{"compound": "Pb₂₇CuSn₈Te₃₆", "space_group": "Pm, monoclinic", "method": "r2SCAN+rVV10", "cell volume per atom [Å³/atom]": 33.5}
{"compound": "GeSiTe₃", "space_group": "P1̄, triclinic", "method": "r2SCAN+rVV10", "cell volume per atom [Å³/atom]": 35.0}
{"compound": "La₁₇Sn₆WO₃₆", "space_group": "P1, triclinic", "method": "r²SCAN", "cell volume per atom [Å³/atom]": 17.5}
{"compound": "one-dimensional long-period superstructure PdCu₃", "space_group": "P4/mmm, tetragonal", "method": "r²SCAN", "cell volume per atom [Å³/atom]": 12.4, "experiment": "PdCu3 (P4mm): volume 12.61 Å³/atom (diffraction)"}